Calculated properties

## RbPbI2Br in P4/mmm, at 3 GPa
PET-OMAD-S (machine-learned potential) results
average volume per atom: 40.3 Å³/atom

## tetragonal Pt2Si
PBE results
average volume per atom: 15.8 Å³/atom
experimental value: volume 15.49 Å³/atom (diffraction)

## Li4NiHg2Sn in R3m, No. 160, +0.8% strain applied along the [0001] axis
PBEsol results
average volume per atom: 16.2 Å³/atom

## Li2AuGa in F-43m, No. 216
PBEsol results
average volume per atom: 14.5 Å³/atom
experimental value: volume 14.81 Å³/atom (diffraction)

## HfTiO4 in I-4m2, -1% biaxial strain in the (001) plane
PET-OMat-S (machine-learned potential) results
average volume per atom: 12.8 Å³/atom

## Mo6C5 in C2/m, +2% uniaxial strain along [100]
SevenNet-0 (machine-learned potential) results
average volume per atom: 11.4 Å³/atom

## Sn2STe in Pm, No. 6
PBE results
average volume per atom: 30.3 Å³/atom

## Nb2CTi in R-3m, No. 166
PBE results
average volume per atom: 15.2 Å³/atom

## SrAl2HfO6 in R32, No. 155
optB88-vdW results
average volume per atom: 10.5 Å³/atom

## Nb3CN2 in Pmmn, No. 59, -3% biaxial strain parallel to (001)
SCAN results
average volume per atom: 10.8 Å³/atom

## LuAlO3 in R3c, No. 161
PBEsol results
average volume per atom: 10.0 Å³/atom

## KLaTe2 in R-3m, No. 166
r²SCAN+rVV10 results
average volume per atom: 38.5 Å³/atom
experimental value: volume 38.36 Å³/atom (diffraction)

## Sn3CdO4 in Cm, No. 8
rev-vdW-DF2 results
average volume per atom: 16.5 Å³/atom

## La2Sn2O7 in Fd-3m, No. 227, -4.5% biaxial strain parallel to (001)
PBEsol results
average volume per atom: 13.2 Å³/atom

## Co3Ag2Cu in P3m1, No. 156, +1.6% biaxial strain parallel to (0001)
PBE results
average volume per atom: 13.8 Å³/atom

## WMoS4 in P-6m2
PET-OMat-S+D3(BJ) (machine-learned potential) results
average volume per atom: 17.6 Å³/atom

## GaAl2P3 in P3m1
LDA results
average volume per atom: 19.9 Å³/atom

## ScRuGe in P-62m, No. 189, -2.4% biaxial strain parallel to (0001)
LDA results
average volume per atom: 15.2 Å³/atom

## InCr2VO8 in C2/m
PBE+U results
average volume per atom: 16.1 Å³/atom

## CoAg2Al3 in P3m1, spins alternating (0001) planes
PBEsol results
average volume per atom: 15.0 Å³/atom

## SbB3P4 in R3m, No. 160, at 3 GPa
PET-OMat-S (machine-learned potential) results
average volume per atom: 14.4 Å³/atom

## β-BiI, +2% strain applied along the [100] axis
LDA results
average volume per atom: 38.6 Å³/atom
experimental value: unstrained BiI (C2/m): volume 39.78 Å³/atom (diffraction)

## VNbS4 in Cmmm, +1% biaxial strain in the (001) plane
PBE results
average volume per atom: 19.5 Å³/atom

## CuInAsCl in I2_12_12_1, No. 24, +2% biaxial strain parallel to (100)
LDA results
average volume per atom: 23.7 Å³/atom